Computed values

| crystal | symmetry | system | method | remark | result | measured |
|---|---|---|---|---|---|---|
| Sc3TlN | Pm-3m | - | MACE-MPA-0 (machine-learned potential) | - | atomic volume 18.1 Å^3/atom | - |
| TiSiO$_{4}$ | Pnc2, no. 30 | biaxially strained by -3% in the (001) plane | SevenNet-l3i5 (machine-learned potential) | - | strain-induced change in total energy 24.86 meV per atom; average in-plane stress (tensile positive) -14.69 GPa | - |
| NiPtFe$_{2}$ | Cmmm, no. 65 | - | PBEsol | - | unit-cell parameter a 5.135 angstrom; b lattice parameter 7.334 angstrom; c-axis length 2.611 angstrom; mass density 12.34 g/cc; ⟨d$_{NN}$⟩ 2.568 angstrom | - |
| MnAgK$_{2}$F$_{6}$ | Fm$\bar{3}$m, no. 225 | - | PW91 | - | net magnetization 0.40 μ_B/atom | - |
| WO$_{3}$ | Pm$\bar{3}$m, no. 221 | - | vdW-DF-C09 | doubtful | hole effective mass (harmonic mean over directions) 1.614 m_0 | - |
| AlGa$_{3}$In$_{2}$P$_{6}$ | Cm, no. 8 | at 3 GPa | r²SCAN | - | unit-cell parameter a 19.40 angstrom; b lattice parameter 3.597 angstrom; c-axis length 6.936 angstrom; mass density 4.598 g/cc; ⟨d$_{NN}$⟩ 2.386 angstrom; distance from aluminum to the closest atom in its first coordination shell 2.372 angstrom | - |
| NbO$_{2}$ | - | 2D sheet | PBEsol | - | WF 7.10 eV | - |
| Rb2PtCl6 | Fm-3m | on the lattice of K2PtCl6 | PBE0@PBE | - | computed bandgap 3.87 eV | - |
| InScO$_{3}$ | P6$_{3}$/mmc, no. 194 | lattice parameters set to ScGaO$_{3}$ values | r²SCAN | - | m$_{e}$* 0.41 m_0 | - |
| 1T-PtSe$_{2}$ | - | - | r²SCAN | - | D(E$_{F}$) 0.202 states/eV per atom; Fermi-surface average of v$_{F}$ 3.933 10⁵ m/s | - |
| C15 Fe$_{2}$Zr | Fd$\bar{3}$m, no. 227 | - | PBEsol | - | mass density 8.083 g/cc; ⟨d$_{NN}$⟩ 2.593 angstrom; unit-cell parameter a 6.935 angstrom; average Fe-site bond length (6 nearest neighbors) 2.452 angstrom | density 7.7 g/cm³, a = 7.07 Å (cubic) |
| NbYO$_{4}$ | P$\bar{4}$m2, no. 115 | at 8 GPa | mBJ | - | computed bandgap 2.67 eV | NbYO4 (C2/c): optical gap 4.4 eV (at an unstated temperature, from Tauc plots of transmittance, on a single crystal) |
| ordered Sc$_{0.25}$In$_{0.25}$Al$_{0.5}$N | P3m1, no. 156 | at 4.5 GPa | HSE03 | - | computed bandgap 2.58 eV | - |
| ordered Mg$_{0.75}$Cd$_{0.25}$NiO$_{2}$ | Pm, no. 6 | lattice parameters set to Mg$_{3}$CdZn$_{4}$O$_{8}$ values | PBE | - | ⟨d$_{NN}$⟩ 1.997 angstrom; average Ni-site bond length (4 nearest neighbors) 2.006 angstrom | - |
| Ga$_{2}$CdO$_{4}$ spinel | - | biaxially strained by +0.5% in the (001) plane | HSE06@PBE | - | computed bandgap 3.25 eV | unstrained Ga2CdO4 (Fd-3m): band gap 3.5 eV (powder, diffuse reflectance) |
| HfZr2Ti3N6 | Cm | +3% biaxial strain in the (001) plane | optB88-vdW | - | density of electronic states g(E) within roughly 0.4 eV on either side of the Fermi level 0.415 states/eV per atom | - |
| InPtLa | P$\bar{6}$2m, no. 189 | - | r2SCAN+SOC | - | density of electronic states g(E) within roughly 0.2 eV on either side of the Fermi level 0.671 states/eV per atom | - |
| TaBiCa$_{2}$O$_{6}$ | P2$_{1}$/c, no. 14 | at 4 GPa | SevenNet-l3i5 (machine-learned potential) | - | atomic volume 13.7 Å^3/atom | - |
| orthorhombic CaCl$_{2}$ | Pnnm, no. 58 | - | GW (G0W0@PBE) | - | computed minimum vertical band gap 8.572 eV | band gap 10.5 eV (single crystal, XPS and quantum yield) |
| ordered Mg$_{0.75}$Zn$_{0.25}$O | Imm2, no. 44 | uniaxial strain ∥ [100]: +2% | PBE | - | unit-cell parameter a 3.585 angstrom; b lattice parameter 8.556 angstrom; c-axis length 6.001 angstrom; mass density 3.650 g/cc; ⟨d$_{NN}$⟩ 2.031 angstrom; distance from magnesium to the closest atom in its first coordination shell 2.025 angstrom | - |
| BiFeSrBaO$_{6}$ | F$\bar{4}$3m, no. 216 | uniaxial strain ∥ [110]: -0.5% | PBEsol | not the ground state | mass density 7.085 g/cc; ⟨d$_{NN}$⟩ 2.085 angstrom; distance from strontium to the closest atom in its first coordination shell 2.759 angstrom; distance from Sr to its farthest first-shell neighbor 3.048 angstrom; average transverse strain 0.436 % | - |
| CuSrOTe | Cmcm, no. 63 | - | PBEsol | - | atomic volume 22.3 Å^3/atom | - |
| ordered Si$_{0.5}$Ge$_{0.5}$ | P$\bar{3}$m1, no. 164 | - | MACE-MPA-0 (machine-learned potential) | - | atomic volume 21.9 Å^3/atom | - |
| W$_{3}$Hf$_{2}$Ti$_{3}$Si$_{8}$ | Pmm2, no. 25 | - | PBE | - | computed bandgap 0.00 eV | - |